Simulation summary

Compound, Space group, System, Theory, Volume [Å³/atom], lab value
ordered W₀.₆Mo₀.₄, No. 69, -, EAM (force field), 16, -
MoLaN₃, No. 11, -1% isotropic strain within the (001) plane, DFT-PBEsol, 16, -
La3LuSc2O9, P3m1, -1% biaxial strain in the (0001) plane, hybrid DFT (HSE06), 14, -
C12H4Br4O2, P21/c, at 4 GPa, r²SCAN+D3(BJ), 12, "C12H4Br4O2 (P21/c) at ambient pressure: volume = 14.55 Å³/atom (100 K, diffraction)"
GeSiO4, P-421m, -, rigid-ion Morse (force field), 9, -
C₄H₁₂F₄O₂S₂Sn₂, No. 2, P = 4.5 GPa, rVV10, 10, "C4H12F4O2S2Sn2 (P-1) at ambient pressure: volume = 11.90 Å³/atom (100 K, diffraction)"
In4N2PAs, Cm, -, DFT-PBEsol, 21, -
HgGeTe, Pmn21, -, DFT-PBEsol, 28, -
Zn₃PdBa, No. 221, P = 2 GPa, DFT-PBEsol, 22, -
C₅H₆N₂O₅, No. 2, +2.4% isotropic strain within the (001) plane, r²SCAN+D3(BJ), 9, "unstrained C5H6N2O5 (P-1): volume = 9.51 Å³/atom (298 K, diffraction)"
SnCdCu₂S₂Se₂, No. 1, -, DFT-PBEsol, 22, -
V₂Nb₂Ti₃N₇, No. 160, +2.25% isotropic strain within the (0001) plane, DFT (r2SCAN), 10, -
ordered HfSi₀.₅Ge₀.₅, No. 225, P = 12 GPa, DFT (r2SCAN), 17, -
Ga₅Ir₂, No. 15, -2% axial strain in the [010] direction, HSE03, 16, -
BiTe, No. 225, +1.5% isotropic strain within the (001) plane, WC, 34, unstrained BiTe (Fm-3m): volume = 33.85 Å³/atom (diffraction)
Zr6RuCd2, P-62m, -, SevenNet-l3i5 (machine-learned potential), 22, -